Simulation summary

| formula | symmetry | system | method | remark | result | experiment |
|---|---|---|---|---|---|---|
| Ti5Si4 | P41212 | at 600 K | r2SCAN meta-GGA | metallic, and in good metals electrons carry most of the heat; the lattice part leaves out scattering by electrons, so may be too high | lattice thermal conductivity along the a axis 4.8 W/(m·K); lattice thermal conductivity along the b axis 4.8 W/(m·K); lattice thermal conductivity along the c axis 3.8 W/(m·K) | - |
| Tl2Ni(H2P2O7)2·2H2O | P-1 | at 300 K | r²SCAN+U+rVV10 | - | lattice thermal conductivity κL 0.92 W/(m·K); κ_lat without phonon-isotope scattering 0.92 W/(m·K); lattice thermal conductivity at a crystallite size of 100 nm 0.89 W/(m·K); phononic thermal diffusivity 0.45 mm²/s; constant-volume heat capacity 2.03 MJ/(m³ K); anharmonic phonon line width in % of frequency (heat-capacity-weighted average) 7.7 | - |
| BiGaO3 | R3c | at 300 K | r2SCAN meta-GGA | - | lattice thermal conductivity κL 4.2 W/(m·K); κ_lat without phonon-isotope scattering 4.2 W/(m·K); lattice thermal conductivity at a crystallite size of 100 nm 2.8 W/(m·K); phononic thermal diffusivity 1.5 mm²/s; constant-volume heat capacity 2.78 MJ/(m³ K); anharmonic phonon line width in % of frequency (heat-capacity-weighted average) 4.6 | - |
| patronite VS4 | C2/c | at 600 K | r²SCAN+rVV10 | - | lattice thermal conductivity κL 3.3 W/(m·K); κ_lat without phonon-isotope scattering 3.3 W/(m·K); lattice thermal conductivity at a crystallite size of 100 nm 2.7 W/(m·K); phononic thermal diffusivity 1.7 mm²/s; constant-volume heat capacity 1.89 MJ/(m³ K); anharmonic phonon line width in % of frequency (heat-capacity-weighted average) 3.0 | - |
| AlOF | Pnma | at 600 K | r2SCAN meta-GGA | - | lattice thermal conductivity κL 3.6 W/(m·K); κ_lat without phonon-isotope scattering 3.7 W/(m·K); lattice thermal conductivity at a crystallite size of 100 nm 3.3 W/(m·K); phononic thermal diffusivity 1.0 mm²/s; constant-volume heat capacity 3.60 MJ/(m³ K); anharmonic phonon line width in % of frequency (heat-capacity-weighted average) 3.9 | - |
| marcasite-type FeSe2 | Pnnm | at 300 K | r2SCAN meta-GGA | - | lattice thermal conductivity κL 28 W/(m·K); κ_lat without phonon-isotope scattering 33 W/(m·K); lattice thermal conductivity at a crystallite size of 100 nm 17 W/(m·K); phononic thermal diffusivity 12 mm²/s; constant-volume heat capacity 2.28 MJ/(m³ K); anharmonic phonon line width in % of frequency (heat-capacity-weighted average) 0.23 | thermal conductivity = 7.96 W/(m K) (polycrystal, 99.7% dense, 300 K, less the electrons' part, laser flash) |
| Mg2In2SeS4 | P-3m1 | at 300 K | r²SCAN+rVV10 | - | lattice thermal conductivity κL 6.5 W/(m·K); κ_lat without phonon-isotope scattering 6.6 W/(m·K); lattice thermal conductivity at a crystallite size of 100 nm 4.3 W/(m·K); phononic thermal diffusivity 4.0 mm²/s; constant-volume heat capacity 1.65 MJ/(m³ K); anharmonic phonon line width in % of frequency (heat-capacity-weighted average) 2.3 | - |
| PtGeS3 | C2/m | at 600 K | r²SCAN+rVV10 | - | lattice thermal conductivity along the a axis 0.78 W/(m·K); lattice thermal conductivity along the b axis 24 W/(m·K); lattice thermal conductivity along the c axis 0.95 W/(m·K) | - |